Computed values

formula & symmetry & system & method & remark & result & experiment \\
\hline
YAg3B & Pm-3m & on the lattice of YRh3B & LDA & - & electronic DOS in a window of about ±0.2 eV centered on the Fermi energy 0.377 states/eV per atom & - \\
CsTlF3 (cesium thallium fluoride) & Fm-3m & - & r2SCAN & - & harmonic mean of the directional hole effective masses 0.966 m0 & - \\
Pb2TiNbO6 & P4/mmm & - & SevenNet-l3i5 (machine-learned potential) & - & wavenumber of the lowest-lying optical phonon at the Brillouin zone centre (negative if imaginary) -39.21 cm^-1 & - \\
MoSe2 (molybdenum selenide) & - & freestanding sheet & GFN1-xTB (tight binding) & - & theoretical bandgap 1.30 eV & - \\
BiClTe & P63mc & (0001) biaxial strain, ε = -0.8% & PBE+D3(BJ) & - & theoretical min. direct gap 1.284 eV & BiClTe (P63mc): band gap 0.77 eV (an absorption edge that doping may raise slightly, at 5 K, by infrared transmission, on thin flakes) \\
ordered PbS0.5Se0.5 & - & freestanding sheet, in the Sn2SSe lattice & PBEsol & doubtful: the k-points may have missed a band edge, or a crossing of bands & conduction band minimum below the vacuum level 3.77 eV & - \\
LiPtF6 (lithium platinum fluoride) & R-3 & -0.5% uniaxial strain parallel to [0001] & PBE & - & unit-cell parameter a 5.189 Å; c-axis lattice parameter 13.61 Å; volumetric mass density 4.961 g/cc; average nearest-neighbor distance 1.938 Å; min. Li–1NN distance 2.043 Å; maximum distance from Li to its first-shell neighbors 2.043 Å & unstrained LiPtF6 (R-3): a = 5.024, c = 13.623 Å \\
Ti3NbN4 (titanium niobium nitride) & R-3m & (0001) biaxial strain, ε = +4.5% & PET-OMat-S (machine-learned potential) & - & average volume per atom 10.4 Å³/atom & - \\
MgGa2As2 (magnesium gallium arsenide) & R-3m & - & LDA & - & E_form -0.33 eV/atom & - \\
Br2CuFV & P2/m & - & LDA & - & average volume per atom 18.8 Å³/atom & - \\
Pd6GeSi2 & P-62m & +1.5% uniaxial strain along [11-20] & PBEsol & - & average volume per atom 14.2 Å³/atom & - \\
CNNb2 & Imma & +1% uniaxial strain parallel to [100] & PBE & - & unit-cell parameter a 4.473 Å; b 4.430 Å; c-axis lattice parameter 17.93 Å; volumetric mass density 7.921 g/cc; average nearest-neighbor distance 2.194 Å; min. C–1NN distance 2.170 Å & - \\
FeO6Sr2Te & I4/m & - & HSE06 & - & maximum local spin moment 3.875 Bohr magnetons & - \\
ordered W0.5Mo0.5STe & P-6m2 & - & LDA & doubtful: it includes the strain energy of another functional's geometry & E_form -0.58 eV/atom & - \\
C40 TaSi2 & P6422 & -3% uniaxial strain along [1-100] & r2SCAN & - & average volume per atom 14.1 Å³/atom & unstrained TaSi2 (P6422): volume 14.47 Å³/atom (diffraction) \\
Al3As2P & Imm2 & under uniaxial strain of -1.5% in the [010] direction, other dimensions fixed & HSE06@PBE & - & theoretical min. direct gap 2.284 eV & - \\
Ag-Zn-Ga compound Ag3Zn3Ga2 & Amm2 & - & rev-vdW-DF2 & doubtful & electronic DOS in a window of about ±0.2 eV centered on the Fermi energy 0.261 states/eV per atom & - \\
ordered Zr0.25Hf0.75O2 & P2/m & - & PBE & doubtful & electron effective mass m* 0.95 m0 & - \\
vacancy-ordered double perovskite Cl6Rb2Sn & - & under uniaxial strain of +3% in the [110] direction, other dimensions fixed & MACE-MPA-0 (machine-learned potential) & - & E_strain 1.168 meV atom⁻¹; uniaxial stress (+ tensile, − compressive) 0.373 GPa & - \\
AuInO3 (gold indium oxide) & C2/c & (010) biaxial strain, ε = -1% & PBE & - & unit-cell parameter a 4.063 Å; b 10.97 Å; c-axis lattice parameter 6.613 Å; volumetric mass density 8.503 g/cc; min. In–1NN distance 2.167 Å; maximum distance from In to its first-shell neighbors 2.376 Å & - \\
Co3GeNi5Si3 & Pm & - & PET-OMat-S (machine-learned potential) & - & G_VRH 75.67 GPa; aggregate Young's modulus Y (VRH) 201.0 GPa; VRH Poisson's ratio 0.328; longitudinal wave speed c_L in a polycrystal 6.144 km/s; S-wave velocity of the polycrystalline material 3.106 km/s; Debye temperature from elastic wave velocities 465.2 K & - \\
MgSnZn2O4 & C2/m & - & PBE+D3(BJ) & - & theoretical bandgap 1.07 eV & - \\
RuZrTiN3 & P3m1 & - & PBEsol & - & electronic DOS in a window of about ±0.2 eV centered on the Fermi energy 0.387 states/eV per atom & - \\
ordered In0.75Ga0.25N & P-43m & - & HSE06 & - & theoretical bandgap 1.00 eV & - \\